1. KTlS (P3m1): PET-OMat-S (machine-learned potential) volume 33.9 Å³/atom
2. tetragonal AgIn2 (P4/nmm, no. 129): r2SCAN volume 22.8 Å³/atom; vs expt.: AgIn2 (I4/mcm): volume = 22.17 Å³/atom (diffraction)
3. triclinic CaMgZn2Bi2N6 (P1, no. 1): PBEsol volume 14.8 Å³/atom
4. rhombohedral Zr2Pt2PbSi (R3m, no. 160): PET-OMat-S (machine-learned potential) volume 21.0 Å³/atom
5. tetragonal MgRhCu2 (I-4m2, no. 119): rSCAN volume 13.3 Å³/atom
6. tetragonal RuPt2 (I4/mmm, no. 139): PBEsol volume 14.7 Å³/atom
7. trigonal KLiZnTe2 (P3m1, no. 156): SevenNet-l3i5 (machine-learned potential) volume 30.4 Å³/atom
8. tetragonal KAgH2F4 (I422, no. 97): HSE06 volume 12.7 Å³/atom
9. trigonal In2Al4P3As3 (P3m1, no. 156), +1% isotropic strain within the (0001) plane: HSE06 volume 23.7 Å³/atom
10. tetragonal SrMg2InZn (I4mm, no. 107): PBEsol volume 25.3 Å³/atom
11. rhombohedral ScLiS2 (R-3m, no. 166): PBEsol volume 22.1 Å³/atom
12. Ga2Al2N3P (P3m1): r2SCAN volume 12.8 Å³/atom
13. orthorhombic FeB (iron monoboride) (Cmcm, no. 63): r2SCAN volume 8.1 Å³/atom; vs expt.: FeB (Pnma): volume = 8.23 Å³/atom (300 K, diffraction)
14. C15 TaV2 (Fd-3m), -1.6% biaxial strain in the (111) plane: PET-MAD-S 1.6 (machine-learned potential) volume 14.6 Å³/atom; vs expt.: unstrained TaV2 (Fd-3m): volume = 15.29 Å³/atom (diffraction)
15. tetragonal Ti3TaIn2 (P4/mmm, no. 123), 10 GPa: HSE06 volume 17.2 Å³/atom
16. C15 TiCr2: HISS volume 12.8 Å³/atom; vs expt.: TiCr2 (P63/mmc): volume = 14.05 Å³/atom (diffraction)